Simulation summary

At the LDA level, a (110) slab of CaZn (Pm-3m) (thickness t = 10.2 Å) shows a density of states within about 0.2 eV of the Fermi level of 0.852 states/eV per atom.
According to PBEsol, Pb4SeTe3 (Cmmm) has a shear modulus (Hill average) of 27.96 GPa, a Young's modulus (Hill average) of 70.00 GPa, a Poisson's ratio (Hill average) of 0.252, a longitudinal speed of sound in a polycrystal of 3.176 km/s, a transverse speed of sound in a polycrystal of 1.829 km/s and an elastic Debye temperature of 190.4 K.
At the PBEsol level, the Ir_{S} defect in InS (Pnnm) (site fraction 1/16) shows a calculated widest gap near the Fermi level of 0.346 eV and a calculated gap between filled and empty levels of 0.000 eV. Experiment gives undoped InS (orthorhombic, Pnnm) a band gap of 2.11 eV (single crystal, 10 K, optical absorption).
At the r2SCAN+D3(BJ)-ATM level, HfTi3Ir2Al16 (I4mm) shows a volume of 16.0 Å³/atom.
According to r²SCAN, a (010) slab of Ga3Al2PAs4 (Cm) (thickness t = 6.0 Å) has an electron affinity of 4.87 eV.
According to HISS, a (001)-cut slab of FeAs (ca. 9 Å thick, outermost arsenic exchanged for bismuth) has a calculated band gap of 0.00 eV.
At the r2SCAN+D3(BJ) level, the neutral Br_{i} defect in TaCl3Br (Immm) (30 atoms/cell) shows a largest shift of a host atom of 1.841 Å.
According to HSE06, a neutral Zr vacancy (next to 11 Zr) in YZr11 (P6/mmm) (36-atom cell) has a density of states within about 0.4 eV of the Fermi level of 0.870 states/eV per atom.
At the r2SCAN+rVV10 level, the Cr_{Pd} defect in PdSnF6 (P-31c) (site fraction 1/6) shows a density of states within about 0.4 eV of the Fermi level of 0.209 states/eV per atom, a spin polarisation near the Fermi level of -100 % and a largest spin moment on one atom of 2.600 μB.
According to HSE06, the (101) surface of WPd5Cu4 (P4/mmm) (11.0 Å film) has a work function of 4.60 eV.
According to N12, a 2D sheet of W2Mo3S10 (Cm) (2L) has a calculated band gap of 1.18 eV. As measured, Mo0.6W0.4S2 (alloy, P63/mmc) has an optical gap of 1.83 eV (film, 5.2 nm, A exciton peak in optical transmission).
At the SOGGA level, Ce2Cu2O2TeS (Imma) (remark: doubtful: it includes the strain energy of another functional's geometry) shows an energy of mixing from CeCuOTe and CeCuOS in the P4/nmm structure of 24.52 meV/atom.